Simulation summary

Calculations on orthorhombic Zn2Ru3Si (Cmmm, no. 65) with optB88-vdW yield a density of states within about 0.2 eV of the Fermi level of 0.980 states/eV per atom.
With OFR2, we obtain for A15 NiV3 a density of states within about 0.4 eV of the Fermi level of 1.295 states/eV per atom.
When unstrained Zr3N4 (I-43d) is measured, the volume is 10.94 Å³/atom (diffraction). Calculations on c-Zr3N4 (+2% biaxial strain in the (001) plane) with r²SCAN yield a volume of 11.4 Å³ per atom.
Calculations on trigonal AlGa2NP2 (P3m1, no. 156) with r²SCAN yield a lowest optical phonon at the zone centre (negative if imaginary) of 81.92 cm⁻¹.
With HSE06+D3(BJ), we obtain for orthorhombic BiZnBr (Cmcm, no. 63) an energy of formation of -0.46 eV per atom.
Calculations on SbO2At (Cmcm) with HSE06+D3(BJ) yield a volume of 19.1 Å³ per atom.
With HSE06, we obtain for RbMgBi (P4/nmm) (-2.25% biaxial strain in the (110) plane) (remark: without LO-TO splitting) a top optical phonon of 250 cm⁻¹.
Calculations on rhombohedral Cd7S4Te3 (R3m, no. 160) with r²SCAN yield a density of 5.248 g/cm³, a mean distance to the nearest neighbour of 2.633 Å, a lattice constant a of 4.358 Å, a lattice constant c of 74.91 Å and a mean distance from the Cd site to its 4 nearest neighbours of 2.677 Å.